DFT results

At the DFT (PBE) level, Rb2CoAs2 (space group Cmcm) shows an a-axis lattice constant of 6.986 Å, a cell parameter along the b axis of 15.25 Å and a c-axis length of 5.685 Å.

According to DFT (PBE), vacancy-ordered double perovskite Cs2WCl6 (space group Fm-3m) has an a-axis lattice constant of 10.57 Å, a density ρ of 3.726 g/cc and an average nearest-neighbor distance of 2.692 Å. In experiments on Cs2WCl6 (Fm-3m), a = 10.326 Å (synchrotron powder X-ray diffraction).

According to r2SCAN meta-GGA, Ruddlesden-Popper Sr2TiO4 (at 4 GPa) has an a-axis lattice constant of 3.859 Å, a c-axis length of 12.50 Å, a density ρ of 5.121 g/cc, an average nearest-neighbor distance of 2.092 Å, a shortest O–X distance (X in the first shell) of 1.930 Å and a longest O–neighbour distance in the first coordination sphere of 1.984 Å. Experiment gives Sr2TiO4 (I4/mmm) at ambient pressure a density of 4.7 g/cm³. Experiment gives Sr2TiO4 (K2MgF4 type, I4/mmm) at ambient pressure a = 3.884, c = 12.6 Å.

At the DFT (PBEsol) level, CdHg2S3 (space group Cm) (-3% biaxial strain in the (100) plane) shows an a-axis lattice constant of 7.357 Å, a cell parameter along the b axis of 12.08 Å, a c-axis length of 6.971 Å, a density ρ of 6.892 g/cc, an average nearest-neighbor distance of 2.503 Å and a shortest S–X distance (X in the first shell) of 2.499 Å.

At the r2SCAN meta-GGA level, AuIn2Sn2Sb (space group R3m) (+2.4% biaxial strain in the (0001) plane) shows an a-axis lattice constant of 4.630 Å, a c-axis length of 27.45 Å, a density ρ of 7.682 g/cc, an average nearest-neighbor distance of 2.900 Å, a shortest Sn–X distance (X in the first shell) of 2.826 Å and a lattice strain perpendicular to the (0001) planes of -2.623 %.

According to DFT (PBE), Fe4CoPtNi4 (space group Pm) has an a-axis lattice constant of 4.401 Å, a cell parameter along the b axis of 2.579 Å, a c-axis length of 10.52 Å, a density ρ of 9.992 g/cc, an average nearest-neighbor distance of 2.516 Å and an angle β between the conventional lattice vectors a and c of 97.67 degrees.

At the DFT (PBEsol) level, AlCu (space group R-3m) (-1% biaxial strain in the (0001) plane) shows an a-axis lattice constant of 2.721 Å, a c-axis length of 12.27 Å, a density ρ of 5.732 g/cc, an average nearest-neighbor distance of 2.579 Å, a shortest Al–X distance (X in the first shell) of 2.579 Å and a longest Al–neighbour distance in the first coordination sphere of 2.721 Å. In the lab, unstrained AlCu (η, C2/m) shows a density of 5.31 g/cm³.

According to PBE+U, Na4Cr3FeO8 (space group C2) has an a-axis lattice constant of 11.34 Å, a cell parameter along the b axis of 6.072 Å, a c-axis length of 5.269 Å and an angle β between the conventional lattice vectors a and c of 108.0 degrees.

According to r2SCAN meta-GGA, Tl6SiGeF14 (space group Cmmm) has an a-axis lattice constant of 11.16 Å, a cell parameter along the b axis of 11.17 Å, a c-axis length of 5.907 Å, a density ρ of 7.185 g/cc, an average nearest-neighbor distance of 2.144 Å and a shortest Si–X distance (X in the first shell) of 1.700 Å.

At the DFT (PBEsol) level, SrSnO3 (space group Imma) (-1.5% biaxial strain in the (001) plane) shows an a-axis lattice constant of 5.632 Å, a cell parameter along the b axis of 7.935 Å, a c-axis length of 5.833 Å, a density ρ of 6.481 g/cc, an average nearest-neighbor distance of 2.135 Å and a shortest Sr–X distance (X in the first shell) of 2.473 Å. Experiment gives unstrained SrSnO3 (perovskite, Pnma) a density of 6.434 g/cm³ (from unit-cell volume).

At the r2SCAN meta-GGA level, HfTiMo2Si8 (space group Pm) (+1.6% biaxial strain in the (100) plane) shows an a-axis lattice constant of 7.000 Å, a cell parameter along the b axis of 3.585 Å, a c-axis length of 7.398 Å, a density ρ of 5.932 g/cc, an average nearest-neighbor distance of 2.502 Å and a shortest Ti–X distance (X in the first shell) of 2.593 Å.

At the DFT (PBEsol) level, Mg4SnSiO8 (space group P3m1) (+0.5% uniaxial strain along [0001]) shows an a-axis lattice constant of 6.016 Å, a c-axis length of 5.050 Å, a density ρ of 3.903 g/cc, an average nearest-neighbor distance of 1.865 Å, a shortest Si–X distance (X in the first shell) of 1.656 Å and a longest Si–neighbour distance in the first coordination sphere of 1.665 Å.

According to DFT (PBE), rosiaite-type PbSb2O6 has an a-axis lattice constant of 5.382 Å, a c-axis length of 5.471 Å, a density ρ of 6.614 g/cc, an average nearest-neighbor distance of 2.089 Å, a shortest O–X distance (X in the first shell) of 2.025 Å and a longest O–neighbour distance in the first coordination sphere of 2.025 Å. In the lab, it shows a = 5.301, c = 5.379 Å (diffraction).

According to DFT (PBE), W6Ni16Si7 (space group Fm-3m) has an a-axis lattice constant of 11.12 Å.

According to r2SCAN meta-GGA, TiTa2NbN4 (space group R3m) (at 6 GPa) has an a-axis lattice constant of 3.057 Å, a c-axis length of 30.26 Å, a density ρ of 11.36 g/cc, an average nearest-neighbor distance of 2.151 Å, a shortest Ta–X distance (X in the first shell) of 2.157 Å and a longest Ta–neighbour distance in the first coordination sphere of 2.179 Å.

At the DFT (PBEsol) level, ZrTaTi2Si4 (space group Pmmm) shows an a-axis lattice constant of 3.650 Å, a cell parameter along the b axis of 4.433 Å, a c-axis length of 7.586 Å, a density ρ of 6.496 g/cc, an average nearest-neighbor distance of 2.616 Å and a shortest Zr–X distance (X in the first shell) of 2.665 Å.

At the DFT-LDA level, MnFeCo3Ni3 (space group Pmmm) shows an a-axis lattice constant of 3.397 Å, a cell parameter along the b axis of 3.470 Å, a c-axis length of 6.824 Å, a density ρ of 9.569 g/cc and an average nearest-neighbor distance of 2.403 Å.

At the DFT (PBEsol) level, GeSiCSn (space group R3m) shows an a-axis lattice constant of 3.314 Å, a c-axis length of 44.85 Å, a density ρ of 5.404 g/cc and an average nearest-neighbor distance of 2.208 Å.

According to rev-vdW-DF2, CoSbO3 (space group P4mm) (+0.8% biaxial strain in the (001) plane) has an a-axis lattice constant of 3.674 Å, a c-axis length of 4.694 Å, a density ρ of 5.993 g/cc, an average nearest-neighbor distance of 1.936 Å, a shortest O–X distance (X in the first shell) of 1.755 Å and a longest O–neighbour distance in the first coordination sphere of 2.206 Å.

At the PBE+D3(BJ) level, TiSnS4 (space group P3m1) (+2% biaxial strain in the (0001) plane) shows an a-axis lattice constant of 3.600 Å, a c-axis length of 11.34 Å, a density ρ of 3.847 g/cc, an average nearest-neighbor distance of 2.514 Å, a shortest Sn–X distance (X in the first shell) of 2.563 Å and a longest Sn–neighbour distance in the first coordination sphere of 2.565 Å.

According to DFT (PBEsol), Ge5Si3 (space group P3m1) (+0.8% uniaxial strain along [1-100]) has an a-axis lattice constant of 3.965 Å, a c-axis length of 25.85 Å, a density ρ of 4.244 g/cc, an average nearest-neighbor distance of 2.409 Å, a shortest Ge–X distance (X in the first shell) of 2.395 Å and a longest Ge–neighbour distance in the first coordination sphere of 2.474 Å.

At the DFT (PBE) level, Mn15Fe8B6 (space group Fm-3m) shows an a-axis lattice constant of 10.49 Å.

At the DFT (PBE) level, ZnGeN2 (space group P3m1) shows an a-axis lattice constant of 3.211 Å, a c-axis length of 5.353 Å, a density ρ of 5.769 g/cc, an average nearest-neighbor distance of 1.892 Å, a shortest Ge–X distance (X in the first shell) of 1.795 Å and a longest Ge–neighbour distance in the first coordination sphere of 1.994 Å.

According to DFT (PBE), MnP-type ZrTe has an a-axis lattice constant of 7.433 Å, a cell parameter along the b axis of 3.791 Å, a c-axis length of 7.022 Å, a density ρ of 7.346 g/cc and an average nearest-neighbor distance of 2.889 Å. In the lab, it shows a = 7.391, b = 3.772, c = 6.943 Å (293 K, diffraction, on the paper's own axes).